Calculated properties

| compound | symmetry | system | measured | theory | cell volume per atom [Å³/atom] |
|---|---|---|---|---|---|
| RbGaMo2O8 | P-3m1 | - | - | r2SCAN | 17.2 |
| Ba3Ca2LaSi3 | Pmmn | - | - | PBE | 34.3 |
| ThB | Fm-3m | - | - | r2SCAN+rVV10 | 20.8 |
| Th2TlC2Te2 | C2/m | - | - | r2SCAN+rVV10 | 26.3 |
| Ta3MnIn2 | P4mm | - | - | r2SCAN | 18.6 |
| CuAlTeSe | I212121 | - | - | HSE06+D3 | 23.6 |
| Mg2In | Cmcm | - | - | r2SCAN | 22.8 |
| Ca3Cu2P2S | R-3m | - | - | r2SCAN+rVV10 | 19.3 |
| BaLa3Ru2 | P6/mmm | - | - | r2SCAN | 30.4 |
| NdZnAsO | R-3m | - | - | PBEsol | 18.3 |
| LaNi2AsN | Cmcm | - | - | r2SCAN | 14.6 |
| Sc5C2O3 | I4/mmm | - | - | r2SCAN | 11.7 |
| K3Au3As2 | R-3m | - | - | r2SCAN+rVV10 | 26.8 |
| ZnGa2ZrN4 | P3m1 | - | - | HSE06 | 11.8 |
| Sc2Ni3Sn2 | R3m | - | - | r2SCAN | 16.7 |
| MoIrPd | P2/m | - | - | r2SCAN | 14.8 |
| KVTeO5 | P21/c | no spin | KVTeO5 (P21/c): volume 15.41 Å³/atom (293 K, diffraction) | r2SCAN | 16.6 |
| CuAuI2 | Cmme | - | - | r2SCAN+rVV10 | 29.0 |
| Cs5GdO4 | Cmc21 | - | - | r2SCAN | 29.6 |
| EuCuTeF | P4/nmm | - | - | r2SCAN | 20.2 |
| Sr2TiSiO6 | Fm-3m | - | - | r2SCAN+rVV10 | 10.7 |
| Ba2Ir | P42/mnm | - | - | PBE | 41.1 |
| YIrGe2 | Immm | - | - | r2SCAN | 19.0 |
| Rb2NiF4 | I4/mmm | - | - | r2SCAN | 16.3 |
| TiSiSe | P4/nmm | - | - | r2SCAN+rVV10 | 16.4 |
| LaAlH6 | R-3m | - | - | r2SCAN | 9.7 |
| Ir5InGa4 | P4/mmm | - | - | r2SCAN | 14.4 |
| Be2SiO4 | I-42d | - | Be2SiO4 (R-3): volume 8.75 Å³/atom (298 K, diffraction) | PBEsol | 8.1 |
| RbLiZnO2 | C2/m | - | - | r2SCAN | 13.6 |
| ZnSbO2Cl | Cmcm | - | - | r2SCAN+D4 | 21.3 |
| L12 ScGa3 | Pm-3m | - | volume 17.17 Å³/atom (diffraction) | r2SCAN | 16.9 |
| KTlCo2O4 | I-4 | - | - | r2SCAN+U | 15.3 |